4H-Ge (P63/mmc) (+0.75% biaxial strain in the (0001) plane) was studied in PBE, where its V/N equals 24 Å³/atom. As measured, unstrained Ge (Fd-3m) has a volume of 22.64 Å³/atom (298 K, diffraction).
rock-salt ZrN was studied in r2SCAN+rVV10, where its electronic DOS g(EF) equals 0.323 states/eV per atom and its Fermi velocity averaged over the Fermi surface equals 10.58 10⁵ m/s.
ordered Hf0.8Zr0.2N (Immm) (+1.5% biaxial strain in (001), no Poisson relaxation) was studied in r2SCAN, where its DOS within ~0.2 eV of EF equals 0.289 states/eV per atom, its energy difference ΔE with respect to the unstrained lattice equals 10.01 meV per atom and its avg. in-plane stress (+ = tension) equals 9.309 GPa.
Li6NBr3 (I4/m) (-1.5% uniaxial strain along [100]) was studied in PBE, where its unit-cell edge length c equals 8.960 Å, its volumetric mass density equals 2.749 g/cm3, its ⟨dNN⟩ equals 2.147 Å, its minimum first-shell distance around Li equals 1.907 Å, its distance from Li to its farthest first-shell neighbor equals 1.926 Å and its ⟨ε⊥⟩ equals 0.304 %.
Ta3Ge2Si4 (Fmm2) was studied in LDA, where its DOS within ~0.2 eV of EF equals 0.273 states/eV per atom.
Within PBEsol, SnCdSi2O6 (C2/c) (remark: without LO-TO splitting) is found to have an ω_max(Γ) of 993 cm^-1.
ordered Si0.5Ge0.5 (P-3m1) (-4.5% strain along the [0001] axis, no transverse cell relaxation) was studied in LDA, where its energy difference ΔE with respect to the unstrained lattice equals 26.83 meV per atom and its σ_uniaxial (tensile > 0) equals -9.609 GPa.
ordered Sc0.8Al0.2N (I4/mmm) was studied in PBEsol, where its E_f equals -1.9 eV atom⁻¹.
Pt5PdGe2Si (Amm2) (uniaxially strained by +3% along [010]) was studied in PET-OMat-S (machine-learned potential), where its energy difference ΔE with respect to the unstrained lattice equals 4.581 meV per atom and its σ_uniaxial (tensile > 0) equals 3.131 GPa.
Within r2SCAN, CuAu-ordered Ga0.5Al0.5N (remark: doubtful: it includes the strain energy of another functional's geometry) is found to have an E_f of -1.1 eV atom⁻¹.
An ultrathin sheet of TiPtSTe3 (strained -1.5% along both in-plane axes) was studied in PBEsol (remark: doubtful), where its workfunction equals 4.4 eV.
Within PBEsol, YInGa2O6 (P-3m1) (remark: without LO-TO splitting) is found to have an ω_max(Γ) of 677 cm^-1.
Within PET-MAD-S 1.6 (machine-learned potential), SnSi3Ge4 (P-4m2) is found to have a relative energy E_rel (reference: I212121 ordering) of 3.860 meV per atom.
Within HSE06@PBE, ordered AlSb0.25As0.75 (P-43m) (+0.75% biaxial strain parallel to (001)) is found to have a theoretical energy band gap of 1.3 eV.
body-centered cubic Ni was studied in r2SCAN+rVV10, where its DOS within ~0.2 eV of EF equals 1.104 states/eV per atom, its Fermi velocity averaged over the Fermi surface equals 3.865 10⁵ m/s, its spin polarization around the Fermi energy equals -71.79 %, its highest spin magnetic moment among all atomic sites equals 0.623 μ_B and its energy relative to the face-centred cubic (fcc) structure equals 112.2 meV per atom. As measured, Ni (Fm-3m) has an ordered moment of 0.6 μB (for Ni, reduced to saturation at 0 K).
B2NP (R3m) was studied in PET-MAD-S 1.6 (machine-learned potential), where its c44 equals 177.6 GPa.